DFT results

Ge5Si10C (P3m1) / DFT-r2SCAN / electronic DOS in a window of about ±0.4 eV centered on the Fermi energy: 0.055 states/eV per atom
YGa2 (Cmcm) / MACE-MPA-0 (machine-learned potential) (remark: doubtful: it relaxed to a cell whose proportions differ from the given one's by over 8%) / ΔE_f: -0.45 eV per atom; vs measured: YGa2 (P6/mmm): formation enthalpy = -204.3 kJ/mol (powder, high-temperature direct synthesis calorimetry)
C6H4ClNO (P2_1), at a pressure of 0.5 GPa / rVV10 (remark: doubtful: it relaxed to a cell whose proportions differ from the given one's by over 8%) / V/N: 10.9 Å3/atom
InGeSb (R3m) / PET-OMAD-S (machine-learned potential) / V/N: 25.7 Å3/atom
Ca2SnO4 (Pbam), +1% biaxial strain in the (100) plane / PET-MAD-S 1.6 (machine-learned potential) / energy difference ΔE with respect to the unstrained lattice: 1.988 meV atom⁻¹ / mean in-plane stress (negative in compression): 2.444 GPa
NaZrPO5 (C2/c) / GAM / V/N: 13.3 Å3/atom
CsCl-type MnRh / DFT-HSE06 (remark: doubtful: it includes the strain energy of another functional's geometry) / ΔE_f: -0.46 eV per atom
RbInP (C2/m) / PET-MAD-S 1.6 (machine-learned potential) / ΔE_f: -0.53 eV per atom
Zr10Cu4InGa (Cmmm), at 10 GPa / DFT-PBEsol / V/N: 17.3 Å3/atom
CaNbVO6 (Cm) / DFT-HSE06 / photon energy at which the absorption coefficient reaches 10 μm⁻¹: 4.195 eV / reflectance at 589 nm: 13.72 % / n(589 nm): 2.176 / optical extinction coefficient at a wavelength of 589 nm: 0.000 / n(193 nm): 2.621 / optical extinction coefficient at a wavelength of 193 nm: 0.779
Mo2TiSi2C5 (P3m1) / MS1 (remark: doubtful: it includes the strain energy of another functional's geometry) / ΔE_f: 0.29 eV per atom
Sn3GeO8 (Pmmm), +0.5% (010) biaxial strain / mBJ / hole effective mass m_h* harmonically averaged over directions: 2.091 mₑ
C11b Cr2Al (I4/mmm), +1.5% uniaxial strain along [001], other dimensions held / r2SCAN+rVV10 / electronic DOS in a window of about ±0.2 eV centered on the Fermi energy: 0.770 states/eV per atom / mean Fermi speed: 3.083 10⁵ m/s / energy difference ΔE with respect to the unstrained lattice: 2.436 meV atom⁻¹ / tension-positive uniaxial stress: 4.475 GPa
Zn3CuS4 (P-43m), under uniaxial strain of +2% in the [111] direction / DFT-r2SCAN / calculated energy gap: 0.00 eV
AgCuInGaSe4 (I-4) / DFT-HSE06 / calculated E_g^dir: 1.069 eV
In2Se3S2 (Cm) / PET-OMAD-S (machine-learned potential) / bulk modulus: 26 GPa
AgCu2GaS4 (Pmn2_1), under uniaxial strain of -3% in the [001] direction, other dimensions fixed / DFT-r2SCAN / electronic DOS in a window of about ±0.4 eV centered on the Fermi energy: 0.651 states/eV per atom / energy difference ΔE with respect to the unstrained lattice: 8.022 meV atom⁻¹ / tension-positive uniaxial stress: -4.436 GPa
W2VTe4Se2 (P3m1) / DFT-HSE06 / magnetization M: 0.12 μB per atom
Ti4MgSiC2 (P-6m2) / r2SCAN+SOC / calculated energy gap: 0.00 eV
Ca4SbSe2Cl (I4/mmm) / DFT-r2SCAN / ΔE_f: -2.02 eV per atom
Fe5Co4Ni (P4/m), strained +3% in shear between [100] and [001] / DFT-PBEsol / electronic DOS in a window of about ±0.2 eV centered on the Fermi energy: 0.981 states/eV per atom / spin polarisation of the electronic states near the Fermi level: -69.84 % / largest single-site spin moment (m_max): 2.688 μ_B / energy difference ΔE with respect to the unstrained lattice: 4.418 meV atom⁻¹ / shear component of the stress tensor: 4.279 GPa
C10H8N2O2S (P-1) / PBEsol+D3(BJ) (remark: doubtful) / hole effective mass m_h* harmonically averaged over directions: 3.793 mₑ
SrRh2SiGe (P4/nmm) / DFT-PBEsol / V/N: 17.7 Å3/atom
Co3CuAl4 (P2/m) / DFT-r2SCAN / a-axis lattice constant: 4.058 Å / length of lattice vector b: 2.801 Å / unit-cell parameter c: 8.415 Å / ρ: 6.103 g cm⁻³ / ⟨d_NN⟩: 2.438 Å / angle between the a and c axes of the conventional cell: 97.90 °